{"formula": "tetragonal MnSn2TiY", "sg": "I-4m2", "xc": "DFT (r2SCAN)", "remark": "doubtful", "mean atomic volume [Å^3/atom]": 23}
{"formula": "Ni3Sb4", "sg": "C2/m", "case": "at 7.5 GPa", "xc": "DFT (r2SCAN)", "mean atomic volume [Å^3/atom]": 17}
{"formula": "tetragonal PtRh2V3", "sg": "P4/mmm", "xc": "DFT (r2SCAN)", "mean atomic volume [Å^3/atom]": 14}
{"formula": "Tl2HgSnS4", "sg": "C2", "xc": "DFT (r2SCAN)", "mean atomic volume [Å^3/atom]": 27}
{"formula": "monoclinic Al3BNP3", "sg": "Cm", "xc": "DFT-PBEsol", "mean atomic volume [Å^3/atom]": 16}
{"formula": "orthorhombic MoS8W3", "sg": "Imm2", "case": "-1% biaxial strain in the (010) plane", "xc": "SevenNet-0+D3(BJ) (machine-learned potential)", "mean atomic volume [Å^3/atom]": 17}
{"formula": "rhombohedral MgMnRu2", "sg": "R-3m", "xc": "DFT-PBEsol", "mean atomic volume [Å^3/atom]": 13}
{"formula": "cubic Hg3S4Zn", "sg": "P-43m", "xc": "vdW-DF", "mean atomic volume [Å^3/atom]": 27}
{"formula": "TaCu", "sg": "Pm-3m", "xc": "MS2", "mean atomic volume [Å^3/atom]": 15}
{"formula": "tetragonal AgSc4Zr", "sg": "P4/mmm", "xc": "r2SCAN+SOC", "mean atomic volume [Å^3/atom]": 23}
{"formula": "TiAl3Cu12", "sg": "Fmm2", "case": "-0.5% uniaxial strain along [100]", "xc": "PET-OMAD-S (machine-learned potential)", "mean atomic volume [Å^3/atom]": 12}
{"formula": "chalcopyrite zinc silicon diarsenide", "sg": "I-42d", "case": "+2.4% uniaxial strain along [001]", "xc": "DFT (r2SCAN)", "mean atomic volume [Å^3/atom]": 22}
{"formula": "tetragonal CoTi2", "sg": "I4/mmm", "case": "-1.2% uniaxial strain along [110]", "xc": "PET-OMat-S (machine-learned potential)", "mean atomic volume [Å^3/atom]": 14, "measured": "unstrained CoTi2 (Fd-3m): volume = 12.70 Å³/atom (diffraction)"}
{"formula": "Na2PtS2", "sg": "Immm", "xc": "DFT (r2SCAN)", "mean atomic volume [Å^3/atom]": 20}
{"formula": "Rb4ZrTiSb4", "sg": "I222", "xc": "r2SCAN+SOC", "mean atomic volume [Å^3/atom]": 42}
{"formula": "tetragonal carbon ditelluride (CTe2)", "sg": "P42/mnm", "xc": "DFT (LDA)", "mean atomic volume [Å^3/atom]": 30}
{"formula": "tetragonal InTa2", "sg": "I4/mmm", "xc": "r2SCAN+SOC", "mean atomic volume [Å^3/atom]": 19}
{"formula": "CsGeTaS5", "sg": "P-1", "case": "at 3 GPa", "xc": "DFT (r2SCAN)", "mean atomic volume [Å^3/atom]": 24}
{"formula": "Ba5As3", "sg": "P63/mcm", "case": "+4.5% biaxial strain in the (0001) plane", "xc": "DFT (r2SCAN)", "mean atomic volume [Å^3/atom]": 39}
{"formula": "C18H16Cl2N4O2S2", "sg": "P-1", "xc": "HSE06+D3", "mean atomic volume [Å^3/atom]": 11, "measured": "volume = 11.07 Å³/atom (300 K, diffraction)"}
{"formula": "Fe4IrPdGe2", "sg": "P-4m2", "xc": "SevenNet-l3i5 (machine-learned potential)", "remark": "doubtful: it relaxed to a cell whose proportions differ from the given one's by over 8%", "mean atomic volume [Å^3/atom]": 13}
{"formula": "CaAgO2", "sg": "P4/mmm", "xc": "SevenNet-l3i5 (machine-learned potential)", "mean atomic volume [Å^3/atom]": 13}
{"formula": "rhombohedral Al2CoFe4", "sg": "R-3m", "xc": "EAM (force field)", "mean atomic volume [Å^3/atom]": 12}
{"formula": "trigonal Cl6Mo", "sg": "P-31m", "case": "at 1 GPa", "xc": "r2SCAN+D3(BJ)", "mean atomic volume [Å^3/atom]": 23}